[r2SCAN] F3 K3 O3 Te1 (No. 146), ε_biax = +3% in the (0001) plane, all other strains zero: electron effective mass m* = 0.76 m_e
[AM05] L10 PtV: average volume per atom = 13.7 Å^3/atom [expt.: volume 14.08 Å³/atom (diffraction)]
[r2SCAN+D3(BJ)] thiourea phase V (CH4N2S), at 8 GPa: electron effective mass m* = 1.14 m_e
[rVV10] C16H22Br6F2N2Sn (P-1): average volume per atom = 12.3 Å^3/atom [expt.: volume 12.91 Å³/atom (296 K, diffraction)]
[rSCAN] K3BSb2 (C2/c): calculated Eg^dir = 1.582 eV
[r2SCAN] indium(I) iodide (No. 225), constrained to the InAt lattice: calculated Eg^dir = 1.627 eV
[PBEsol] Ag1 Co1 Ru1 V1 (No. 47) (remark: doubtful): wavenumber of the lowest-lying optical phonon at the Brillouin zone centre (negative if imaginary) = -87.38 cm⁻¹
[BLYP] Hf5Ir4Co (P4/mmm) (remark: not the ground state; doubtful: it includes the strain energy of another functional's geometry): ΔHf = -0.81 eV per atom
[LDA] Re1 S4 Ti1 (No. 164): density of electronic states g(E) within roughly 0.4 eV on either side of the Fermi level = 0.633 states/eV per atom, highest spin magnetic moment among all atomic sites = 0.000 Bohr magnetons
[PBEsol] Ga1 In1 Mo2 O8 (No. 44): net magnetic moment μ = 0.15 μB per atom
[r2SCAN] Hg1 Na1 Se1 (No. 12), +2% [001] uniaxial strain: electron effective mass m* = 0.36 m_e
[r2SCAN] B1 In2 La1 Ru2 (No. 123): ΔHf = -0.45 eV per atom
[PET-OMat-S (machine-learned potential)] BaMg2AsBi (Cm), Cm order with 61% unlike pairs: Voigt–Reuss–Hill shear modulus = 22.92 GPa, polycrystalline Young's modulus (Hill) = 56.61 GPa, highest zone-center phonon frequency of the computed cell = 254.5 cm⁻¹, energy difference ΔE with respect to the Cm arrangement having 50% dissimilar-atom pairs = -8.013 meV per atom, ν (Hill average) = 0.235, polycrystalline longitudinal sound velocity = 3.645 km/s
[r2SCAN+D3(BJ)] C18H10Cl2N2 (P21/c): reciprocal of the direction-averaged inverse hole effective mass = 3.305 m_e
[r2SCAN] As3 Bi1 Se6 (No. 11), +0.75% (001) biaxial strain: average volume per atom = 27.0 Å^3/atom
[PBEsol] Cu7 La3 Pd2 (No. 166): average volume per atom = 16.8 Å^3/atom
[rVV10] Mo1 Nb1 Se6 W1 (No. 156), constrained to the NbWMoS6 lattice: C33 = 150.3 GPa, C44 = 42.00 GPa, ν (Hill average) = 0.278
[MGGAC] Ca5 Se6 Sr1 (No. 12): reciprocal of the direction-averaged inverse hole effective mass = 0.497 m_e
[r2SCAN] Ge1 Sb2 Se2 Te2 (No. 166): lattice constant a = 4.155 Å, unit-cell edge length c = 37.70 Å, ρ_calc = 6.445 g/cc, mean nearest-neighbour (NN) spacing = 2.893 Å
[MEAM (force field)] V3Co7 (C2/m), +0.5% biaxial strain in the (100) plane: average volume per atom = 11.3 Å^3/atom
[PBEsol] LiVPtZn (F-43m): Voigt–Reuss–Hill shear modulus = 71.55 GPa, polycrystalline Young's modulus (Hill) = 186.5 GPa, C11 = 201.4 GPa, C12 = 136.5 GPa, C44 = 120.6 GPa, ν (Hill average) = 0.303
[HSE03] copper molybdate (No. 63), +1.6% [100] uniaxial strain: highest spin magnetic moment among all atomic sites = 0.768 Bohr magnetons
[MS-B86bl] Ir1 Ti5 (No. 123) (remark: doubtful: it includes the strain energy of another functional's geometry): total-energy difference E − E_C2/m = 28.16 meV per atom
[PET-OMat-S (machine-learned potential)] TiCo2Ge (P42/mmc): ΔHf = -0.33 eV per atom [expt.: TiCo2Ge (Fm-3m): formation enthalpy -237.2 kJ/mol (powder, 298 K, high-temperature direct synthesis calorimetry)]